DFT results

| compound | symmetry | case | functional | calculated electronic band gap [eV] | experimental value |
|---|---|---|---|---|---|
| AuFrSe | No. 63 | (100) facet, d_slab = 10.9 Å | sX-LDA | 1.9 | - |
| Pt4Co3W2 | No. 12 | (110) facet, d_slab = 10.3 Å | DFT-PBEsol | 0.0 | - |
| Pb2Ge5Se5Te2 | No. 44 | - | DFT-HSE06 | 0.6 | - |
| MgC2 | P42/mnm | (100) surface, 15.7 Å film | DFT-HSE06 | 3.2 | - |
| Ca2HfThBr12 | Pmm2 | - | DFT-HSE06 | 2.3 | - |
| MgCaO2 | - | (010) thin film, roughly 9 Å in thickness, outermost Mg sites occupied by Cd | HSEsol | 3.3 | - |
| NbTaS5 | No. 5 | - | GW (G0W0@PBE) | 0.9 | - |
| zircon-type VScO4 | No. 141 | - | rSCAN | 3.0 | optical gap 3.49 eV (77 K, lowest band of the luminescence excitation spectrum) |
| InAlAsSb | Pmn21 | (110) surface, 11.2 Å film | N12-SX | 1.7 | - |
| Bi2Fe | No. 140 | (101) facet, d_slab = 10.9 Å | HSE12 | 0.0 | - |
| ReGa3 | P42/mnm | (100) surface, 12.9 Å film | DFT-PBEsol | 0.0 | - |
| Hg3Zn2Te5 | Imm2 | (100) surface, 6.7 Å film | DFT-HSE06 | 1.8 | - |
| Cs2CeCl6 | P-3m1 | - | OFR2 | 1.7 | - |
| NiAuSnSb | P3m1 | (11-20) surface, 10.3 Å film | HISS+SOC | 0.0 | - |
| Pb6AgZnLa10 | No. 162 | - | DFT-HSE06 | 0.0 | - |
| NiPd2Co2 | No. 107 | (110) facet, d_slab = 3.7 Å | DFT-PBEsol | 0.0 | - |